DFT results

HSE run on TlVO2F2 [Amm2] finished: calculated smallest direct gap = 4.45 eV, calculated Eg^SOC = 3.42 eV
r2SCAN+rVV10 run on LiAu3S2 [Cccm] finished: ρ_calc = 8.45 g/cm3, E_hull (compound itself excluded from the hull) = 57 meV atom⁻¹, cohesive energy (E_coh) = 3.57 eV per atom
r²SCAN run on WBeP2 [R3m] finished: ΔHf = -0.24 eV per atom
r2SCAN+rVV10 run on CsCd2AsI2 [P-4m2] finished: magnetization M = 0.00 μB/atom
r2SCAN+rVV10 run on SCl [Aea2] finished: ρ_calc = 2.12 g/cm3, E_hull (compound itself excluded from the hull) = 6 meV atom⁻¹, cohesive energy (E_coh) = 2.46 eV per atom
r2SCAN+rVV10 run on ZrCBr [C2/m] finished: current spin polarization (I_maj − I_min)/(I_maj + I_min) = 0.0 %, rms electron velocity at the Fermi level = 7.35 10⁵ m/s, minimum directional plasma frequency = 0.52 eV, resistivity–mean free path product = 22.3 10⁻¹⁶ Ω m², resistivity × electron MFP, best axis = 13.1 10⁻¹⁶ Ω m², intraband plasma frequency maximised over crystal directions = 5.38 eV
r2SCAN, for the best-conducting or the mean polarisation run on LiScAu2 [Fm-3m] (remark: above a zero of ε1 at 3.31 eV that is too damped to count) finished: energy of the lowest-lying plasmon mode for the most conducting or the mean polarization = 10.47 eV
r2SCAN+rVV10 run on CsNbS3 [Cmc21] finished: ΔHf = -1.33 eV per atom
HSE run on PbSn2Se3 [Cmc21] finished: calculated energy gap = 0.85 eV
HSE run on K8(BO3)2(O2) [C2/m] finished: calculated energy gap = 3.73 eV
r2SCAN+rVV10 run on half-Heusler HfPtSn finished: average volume per atom = 21.1 Å3/atom; vs experiment: volume 20.94 Å³/atom (diffraction)
r²SCAN run on CaNiSi [Pnma] finished: width of the photon-energy range with indefinite permittivity = 0.00 eV, metric chroma (C*) = 4, L* = 68, redness (a*) = 1, colour coordinate b* = -3, lowest of the three principal plasma energies = 3.37 eV
a calculation of effective masses (r2SCAN on HSE06's structure, without spin-orbit coupling) run on InSeBr [R3m] finished: avg. mh* = 1.29 m0, electron effective mass for density of states calculations = 1.35 m0, minimum directional electron effective mass = 0.46 m0, electron effective mass in the heaviest direction = 1.28 m0, energy of the next band above the CBM at the same k-point, relative to the CBM = 2.89 eV, hole density-of-states effective mass = 4.53 m0
r²SCAN run on SrCuScSe3 [Cmcm] finished: magnetization M = 0.00 μB/atom
Boltzmann equation in r2SCAN, with Mg's mass set to 65.4 run on spinel MgRh2O4, temperature: 300, grain: 20, mass of: Mg, mass: 65.4 finished: wave-like tunneling fraction of the lattice thermal conductivity at 300 K from the Boltzmann transport equation in r2SCAN with the mass of one element altered = 1 %, four-phonon contribution to the total scattering rate of heat-carrying phonons at 300 K with one element's mass modified (BTE, r2SCAN) = 4 %, phonon mean free path at 50% cumulative lattice thermal conductivity at 300 K (BTE, r2SCAN, one element's mass changed) = 157.0 nm, direction-averaged κL (20 nm grains, 300 K, r²SCAN phonon BTE, one element's mass changed) = 9.61 W/m·K
r²SCAN run on Li7NbO4F4 [Fmm2] finished: ρ_calc = 3.44 g/cm3, E_hull (compound itself excluded from the hull) = 29 meV atom⁻¹, cohesive energy (E_coh) = 4.89 eV per atom